Computed values

| compound | symmetry | system | functional | remark | result | experimental value |
|---|---|---|---|---|---|---|
| monoclinic N2SeZr2 | C2/m, #12 | - | DFT-r2SCAN | - | volume 15 Å³ per atom | - |
| tetragonal MgPd3Sc2 | P4/mmm, #123 | +2.4% uniaxial strain along [110] | DFT-PBEsol | without LO-TO splitting | top optical phonon 287 cm⁻¹ | - |
| monoclinic ordered Ga0.75Al0.25As0.25Sb0.5P0.25 | Pm, #6 | - | AM05 | - | computed band gap 0.3 eV | - |
| trigonal GaMg2Pd3 | P-3m1, #164 | on the lattice of Mg2Pd3Sn | optB88-vdW | - | density of states within about 0.2 eV of the Fermi level 0.415 states/eV per atom | - |
| Ni8Ga | I4/mmm | - | DFT-HSE06 | doubtful | volume 11 Å³ per atom | - |
| monoclinic C2NbW2Zr | Pm, #6 | - | SevenNet-0 (machine-learned potential) | - | lowest optical phonon at the zone centre (negative if imaginary) 120.5 cm⁻¹ | - |
| MgGeN2 | R-3m | -2% biaxial strain in the (10-10) plane | DFT-HSE06 | - | computed band gap 3.9 eV | MgGeN2 (Pna21): band gap 4.28 eV (film, optical transmittance) |
| hexagonal CCaFLiO3 | P-6m2, #187 | - | r2SCANh | - | computed band gap 5.4 eV | - |
| monoclinic ordered Ba2AuAs0.5P0.5 | P2/m, #10 | - | HISS | doubtful | hole mass (harmonic mean over directions) 1.136 m_e | - |
| InAl3P2As2 | R3m | - | r2SCAN-L | - | computed band gap 1.6 eV | - |
| Y3Sc2InN6 | Cmmm | - | DFT-r2SCAN | without LO-TO splitting | top optical phonon 558 cm⁻¹ | - |
| Heusler GaIr2Mn | - | - | MS-B86bl | - | volume 14 Å³ per atom | - |